Computed values

formula  symmetry  system  theory  calculated bandgap [eV]  expt.
MgZn2O3  P-3m1  -  DD-r2SCANH  4.66  MgZn2O3 (alloy, P63mc): band gap 3.99 eV (film, optical transmission)
GaAl3N4  P-4m2  -2.4% biaxial strain parallel to (001)  HSE06  4.33  Al0.75Ga0.25N (alloy, wurtzite, P63mc): band gap 5.25 eV (film, 300 K, deep-UV photoluminescence)
InAl2N3  Imm2  +1% biaxial strain parallel to (010), zero out-of-plane strain  HSEsol  2.80  -
SrCaAuSb  I-4m2  -  r2SCAN+D3(BJ)-ATM  0.68  -
yttrium scandate (YScO3)  P21/m  -  evGW0@r2SCAN  5.98  YScO3 (phase not stated): band gap 5.8 eV (film, co-sputtered on Ge)
HfSn3S8  R-3m  cell parameters taken from TiSn3S8  BLYP  0.36  -
Sr2Fe2OSe2F2  I4/mmm  under an applied pressure of 8 GPa  PBEsol+SOC  0.00  -
SrZn2In  F-43m  -  HISS  0.00  -
Na2Li2SrP2  R-3m  -  M05-2X  3.73  -
MgCd2ZnTe4  R3m  -  PBEsol  0.83  -
Hg2SnPbAs4  I-42m  -  AM05  0.00  -
GaSi5  P-3m1  -  r2SCAN  0.00  -
AlBAs2  P-4m2  +0.5% biaxial strain parallel to (001)  AM05  0.61  -
Nb2Ag  C2/m  -  PBEsol+DMFT  0.00  -
In3GaN4  P-4m2  -  HISS  1.56  -
CuGaSnTe4  I-4  -  GW (G₀W₀@HSE06)  1.13  -
MoNiGa  I4mm  on the lattice of TaNiGa  HSE06  0.00  -
Ta4MnCo  I422  -  HSE06  0.00  -
InScGaAl2N5  Cm  -  r2SCAN+D3(BJ)-ATM+SOC  2.50  -
vacancy-ordered double perovskite Rb2SeBr6  Fm-3m  -  PBEsol  1.56  -
InGa3PAs3  P3m1  -  PBEsol  0.00  -
CdZn4Te5  P3m1  -2% biaxial strain parallel to (0001)  HSE06  1.79  -
Zr2CuH2  I4/mmm  cell parameters taken from Zr2PdH2  HSE06  0.00  -
diiron silicide (Fe2Si)  P-3m1  +0.5% biaxial strain parallel to (0001)  PBEsol  0.00  -